Computed values

r2SCAN meta-GGA gives Zn substituting for Fe in FeAl3Si2 (Pbcn) (12.5% Zn) a lattice constant a of 6.022 Å, a lattice constant b of 6.021 Å, a lattice constant c of 9.559 Å, a mean distance from the doped site to its 10 nearest neighbours of 2.608 Å and a change in volume per atom of 1.576 %. r2SCAN meta-GGA predicts that Pt substituting for Pd (next to 7 Au and 3 Pd) in BaPd5Au7 (Imm2) (20% Pt) has a lattice constant a of 5.505 Å, a lattice constant b of 9.356 Å, a lattice constant c of 9.351 Å, a mean distance from the doped site to its 10 nearest neighbours of 2.781 Å and a change in volume per atom of 0.192 %. r2SCAN meta-GGA gives Pb(Sb) in Ti₄CSb₂P (P3̄m1) (1 in 8) a lattice constant a of 3.394 Å, a lattice constant c of 13.23 Å, a mean distance from the doped site to its 6 nearest neighbours of 2.925 Å and a change in volume per atom of 0.453 %. r2SCAN meta-GGA gives NbW₂Mo₄ (Fmmm) a lattice constant a of 3.172 Å, a lattice constant b of 4.486 Å, a lattice constant c of 31.47 Å, a density of 12.52 g/cm³, a mean distance to the nearest neighbour of 2.725 Å and a shortest distance between two atoms of 2.715 Å. r2SCAN meta-GGA gives Ni(Cu) in Ba₂Cu₂Cd₂S₅ (C2/m) (1 in 6) a lattice constant a of 14.74 Å, a lattice constant b of 4.106 Å, a lattice constant c of 9.163 Å, a mean distance from the doped site to its 3 nearest neighbours of 2.250 Å and a change in volume per atom of -0.320 %. r2SCAN meta-GGA predicts that CaYAuAg (F4̄3m) has a lattice constant a of 7.208 Å. r2SCAN meta-GGA predicts that ordered In₀.₆₂₅Al₀.₃₇₅As₀.₂₅Sb₀.₇₅ (Pm) has a lattice constant a of 8.967 Å, a lattice constant b of 4.451 Å and a lattice constant c of 12.48 Å. r2SCAN+D3(BJ) predicts that InBi₂Se₄ (R3̄m) has a lattice constant a of 4.149 Å, a lattice constant c of 38.97 Å, a density of 7.276 g/cm³, a mean distance to the nearest neighbour of 2.866 Å and a mean spacing of the layers of 12.99 Å. r2SCAN meta-GGA predicts that Ra₂LuMoO₆ (I4/mmm) has a lattice constant a of 5.944 Å and a lattice constant c of 8.404 Å. r2SCAN meta-GGA gives Hf₂MoPd (Fm3̄m) a lattice constant a of 6.584 Å. r2SCAN+rVV10 predicts that Mn(As) in beta-As₂Te₃ (R3̄m) (1 in 14) has a lattice constant a of 4.037 Å, a lattice constant c of 29.85 Å, a mean distance from the doped site to its 6 nearest neighbours of 2.824 Å and a change in volume per atom of -0.623 %. r2SCAN meta-GGA gives Sr₂NiO₃Cl (P4/nmm) a lattice constant a of 3.823 Å, a lattice constant c of 14.64 Å, a density of 4.926 g/cm³, a mean distance to the nearest neighbour of 2.232 Å and a shortest distance between two atoms of 1.902 Å. Experiment gives it a = 3.839, c = 14.364 Å (4 K, neutron powder diffraction). HSE06 hybrid DFT predicts that CsLi₂Br₃ (P4̄m2) has a lattice constant a of 4.265 Å and a lattice constant c of 10.01 Å. r2SCAN meta-GGA predicts that Ba₂GeP₂ (P2₁/c) has a lattice constant a of 8.613 Å, a lattice constant b of 9.592 Å, a lattice constant c of 7.536 Å, a density of 4.544 g/cm³, a mean distance to the nearest neighbour of 2.663 Å and a β of the conventional cell of 106.1 °. Experimentally, Ba2GeP2 (P21/c) has a = 8.553, b = 9.515, c = 7.481 Å (on the paper's own axes). r2SCAN meta-GGA predicts that Hf(Ta) (site 2 of 2) in ordered Ta₀.₆₂₅Nb₀.₃₇₅C (P4/mmm) (1 in 10) has a lattice constant a of 6.335 Å, a lattice constant c of 4.479 Å, a mean distance from the doped site to its 6 nearest neighbours of 2.254 Å and a change in volume per atom of 0.657 %. r2SCAN meta-GGA gives Li5AlS4 (P21/m) a lattice constant a of 6.228 Å, a lattice constant b of 7.789 Å and a lattice constant c of 6.863 Å. r2SCAN meta-GGA predicts that Hg(Al) (next to 9 Al and 3 Mo) in MoAl₅ (R3̄c) (1 in 40) has a lattice constant a of 4.932 Å, a lattice constant c of 26.16 Å, a mean distance from the doped site to its 12 nearest neighbours of 2.839 Å and a change in volume per atom of 0.981 %. r2SCAN+D3(BJ) predicts that P(Se) (site 2 of 5) in ordered HfS₀.₆SeTe₀.₄ (P3m1) (1 in 15) has a lattice constant a of 3.740 Å, a lattice constant c of 31.27 Å, a mean distance from the doped site to its 3 nearest neighbours of 2.496 Å and a change in volume per atom of -0.454 %. r2SCAN meta-GGA predicts that In(Ge) in GeO₂ (Pnma) (1 in 8) has a lattice constant a of 4.890 Å, a lattice constant b of 3.697 Å, a lattice constant c of 8.259 Å, a mean distance from the doped site to its 5 nearest neighbours of 2.089 Å and a change in volume per atom of 3.308 %. r2SCAN meta-GGA gives In(Ge) in BGO (Bi₄Ge₃O₁₂) (1 in 6) a lattice constant a of 10.60 Å, a mean distance from the doped site to its 4 nearest neighbours of 2.035 Å and a change in volume per atom of 1.570 %. r2SCAN meta-GGA predicts that Pb substituting for Bi in Rh3GeBi2 (Cm) (1 in 12) has a lattice constant a of 6.770 Å, a lattice constant b of 11.69 Å, a lattice constant c of 5.752 Å, a mean distance from the doped site to its 5 nearest neighbours of 2.774 Å and a change in volume per atom of -0.150 %. r2SCAN meta-GGA predicts that La₈Ir₃ (R3̄) has a lattice constant a of 10.14 Å, a lattice constant c of 12.31 Å, a density of 7.678 g/cm³, a mean distance to the nearest neighbour of 2.893 Å and a shortest distance between two atoms of 2.886 Å. r2SCAN meta-GGA gives θ-CuGa₂ a lattice constant a of 2.815 Å, a lattice constant c of 5.744 Å, a density of 7.403 g/cm³, a mean distance to the nearest neighbour of 2.515 Å and a shortest distance between two atoms of 2.487 Å. In the lab, it shows a = 2.83, c = 5.84 Å (tetragonal, 3-atom cell). r2SCAN meta-GGA predicts that LaPd₂Sb₂ (Cmme) has a lattice constant a of 6.625 Å, a lattice constant b of 6.633 Å and a lattice constant c of 10.45 Å.